Compound, Space group, Case, lab value, Theory, Remark, Result
cubic perovskite lead titanium oxide, -, -, "PbTiO3 (tetragonal, P4mm): highest zone-centre phonon 794 cm⁻¹ (single crystal, A1(LO3) mode, Raman)", DFT (LDA), without LO-TO splitting, highest optical phonon frequency at Γ 519 cm⁻¹
TiSiO4 (titanium orthosilicate), No. 65, -, -, DFT-PBE, without LO-TO splitting, highest optical phonon frequency at Γ 825 cm⁻¹
In3NPAs, No. 156, -, -, DFT (LDA), -, DOS within ~0.2 eV of EF 0.115 states/eV per atom
barium lanthanum iridium oxide (Ba2LaIrO6), No. 148, (0001)-plane biaxial strain: +2.4%, -, rSCAN, -, calculated band gap 0.00 eV
CdZn2SSe2, No. 8, under uniaxial strain of -0.5% in the [100] direction, -, DFT-PBE, -, longest center-to-vertex distance in the Cd coordination polyhedron 2.663 Å; mean ε_trans 0.135 %
ordered Mg0.5Zn0.5O, No. 166, (0001)-plane biaxial strain: +2.4%, -, CHGNet 0.3.0 (machine-learned potential), -, atomic volume 10.2 Å^3/atom
Ti-Ni-Al compound TiNi4Al, No. 216, (001)-plane biaxial strain: -0.8%, -, DFT-PBEsol, -, atomic volume 11.8 Å^3/atom
Cd6S3Se2Te, No. 157, under uniaxial strain of +3% in the [1-100] direction, -, PET-OMAD-S (machine-learned potential), -, atomic volume 27.5 Å^3/atom
NaH2As3O9, P-1, +0.5% biaxial strain in the (001) plane, -, DFT-PBEsol, -, E(ε) − E(0) 0.089 meV per atom; mean in-plane stress σ∥ (positive = tensile) 0.471 GPa
silver thallium iodide (AgTlI2), No. 123, in the KTlI2 lattice, -, DFT-r2SCAN, -, calculated band gap 1.48 eV
ZrSi4C3Ge2, P3m1, -, -, DFT-PBEsol, doubtful, DOS within ~0.2 eV of EF 0.285 states/eV per atom
ZrWCu6, Pmm2, -, -, EAM (force field), -, lowest ω_opt(Γ) (< 0 if imaginary) 61.81 cm⁻¹
magnesium gallium scandium oxide (MgGaScO4), No. 74, -, -, DFT (LDA), doubtful, reciprocal of the direction-averaged inverse hole effective mass 1.087 mₑ
tantalum niobium vanadium oxide (Ta2NbVO10), No. 6, -, -, DFT-HSE06, -, calculated band gap 2.92 eV
wurtzite CdSe, P63mc, -, -, DFT-PBE, without LO-TO splitting, highest optical phonon frequency at Γ 175 cm⁻¹
RuNi3Si8, Cmmm, -1% biaxial strain in the (001) plane, -, DFT-PBEsol, -, atomic volume 13.3 Å^3/atom
titanium tungsten nitride (TiWN2), No. 187, at a pressure of 4 GPa, -, DFT-r2SCAN, -, ⟨vF⟩ 2.299 10⁵ m/s
ZrSnN2Cl2, -, "nanosheet, under an in-plane biaxial strain of +2%", -, DFT-PBEsol, -, EA 5.74 eV
diamond cubic elemental silicon, -, -, highest zone-centre phonon 520.9 cm⁻¹ (Raman), MACE-MPA-0 (machine-learned potential), without LO-TO splitting, highest optical phonon frequency at Γ 424 cm⁻¹
fcc nickel, -, (001)-plane biaxial strain: -0.75%, "unstrained Ni (Fm-3m): volume 10.94 Å³/atom (293 K, diffraction)", MEAM (force field), -, atomic volume 10.8 Å^3/atom
Sr2HfPbO6, P4/mmm, -, -, DFT-r2SCAN, -, calculated min. direct gap 2.112 eV
copper gallium bismuth selenide (Cu2GaBiSe4), No. 82, -, -, PET-OMat-S (machine-learned potential), -, elastic tensor component C44 5.99 GPa; VRH Poisson's ratio 0.415; isotropic aggregate VP 3.353 km/s; shear sound speed (polycrystalline) 1.277 km/s; Debye characteristic temperature from elastic data 146.6 K
austenite (elemental iron), -, -, "Young's modulus 120 GPa (austenite (fcc), 1185 K, dynamic technique), C11 154 GPa (γ (fcc), single crystal, 1428 K, adiabatic, approximate), C12 122 GPa (fcc, 1428 K), C44 77 GPa (γ (fcc), single crystal, 1428 K, adiabatic, approximate); Fe (Im-3m): shear modulus 80 GPa (99.9+% purity), Poisson's ratio 0.291 (treated as isotropic solid)", SevenNet-0 (machine-learned potential), not the ground state, G_VRH 53.95 GPa; Young's modulus (Voigt–Reuss–Hill average) 108.1 GPa; elastic tensor component C11 48.49 GPa; elastic tensor component C12 29.98 GPa; elastic tensor component C44 138.6 GPa; VRH Poisson's ratio 0.002
η-AuSn4, No. 68, (001)-plane biaxial strain: -2.25%, unstrained AuSn4 (Aea2): volume 24.84 Å³/atom (diffraction), PET-OMAD-S (machine-learned potential), -, atomic volume 24.3 Å^3/atom
scandium indium aluminum oxide (ScIn2AlO6), No. 146, "uniaxial strain ∥ [1-100]: +3%, transverse dimensions constant", -, DFT-PBEsol, doubtful: the differences between the cells may be largely numerical noise or rounding, electron effective mass m* 0.31 mₑ
Nb-W-Al compound NbWAl10, No. 149, (0001)-plane biaxial strain: -1.5%, -, DFT-PBEsol, -, E(ε) − E(0) 6.103 meV per atom; mean in-plane stress σ∥ (positive = tensile) -4.313 GPa
barium lanthanum ruthenium oxide (Ba2LaRuO6), No. 2, under uniaxial strain of -1% in the [100] direction, "unstrained Ba2LaRuO6 (P-1): ordered moment 1.96 μB (powder, for Ru, neutron diffraction)", DFT-PBEsol, -, maximum local spin moment 1.946 Bohr magnetons; E(ε) − E(0) 0.506 meV per atom; uniaxial stress σ (positive in tension) -1.005 GPa
potassium lanthanum titanium oxide (KLaTi2O6), No. 123, Amm2 starting geometry, -, DFT-HSE06, -, calculated band gap 3.35 eV
ordered Sn0.5Si0.5O2, No. 14, at a pressure of 7.5 GPa, -, DFT-PBEsol, -, atomic volume 9.5 Å^3/atom
MgCoGeO4, No. 74, (010)-plane biaxial strain: -0.5%, -, DFT-PBEsol, -, maximum local spin moment 2.300 Bohr magnetons; E(ε) − E(0) 0.450 meV per atom; mean in-plane stress σ∥ (positive = tensile) -1.461 GPa
FePd (iron palladium), No. 156, -, -, PET-OMat-S (machine-learned potential), -, lowest ω_opt(Γ) (< 0 if imaginary) -68.81 cm⁻¹
Ga5AlP3As3, No. 8, under uniaxial strain of -2% in the [100] direction, -, DFT-PBEsol, -, a 16.74 Å; lattice constant b 3.955 Å; lattice parameter c 7.908 Å; calculated density 4.519 g/cm^3; average nearest-neighbor distance ⟨dNN⟩ 2.375 Å; shortest Ga–X distance (X in the first shell) 2.349 Å